r2SCAN gives ZrCr47C48 [P-62m] an atomic volume of 8.3 Å³ per atom.
r2SCAN predicts that Ti8Al24C [R3m] (NM calculation) has an atomic volume of 15.4 Å³ per atom.
PBEsol predicts that La2Ag5Al5 [Pmmm] has an atomic volume of 19.5 Å³ per atom.
r2SCAN gives K3BiO4 [P-1] an atomic volume of 18.9 Å³ per atom. In experiments on it, the volume is 18.71 Å³/atom (diffraction).
r2SCAN+rVV10 predicts that HfPd5 [Cmmm] has an atomic volume of 15.3 Å³ per atom.
r2SCAN+rVV10 predicts that Ba3Si2As4 [C2/c] has an atomic volume of 30.2 Å³ per atom. As measured, it has a volume of 30.00 Å³/atom (diffraction).
r2SCAN predicts that CdZr3N4 [I4/mmm] has an atomic volume of 12.4 Å³ per atom.
r2SCAN gives MgHfO3 [R-3] an atomic volume of 11.4 Å³ per atom.
r2SCAN predicts that MgNiAl4 [Pmma] has an atomic volume of 16.1 Å³ per atom.
r2SCAN+rVV10 gives ScTi2Sn [Cmcm] (NM calculation) an atomic volume of 19.2 Å³ per atom.
r2SCAN predicts that Fe2Co13 [C2/m] has an atomic volume of 10.9 Å³ per atom.
PBE0 predicts that Sr24Ca7PdO32 [R3m] has an atomic volume of 16.3 Å³ per atom.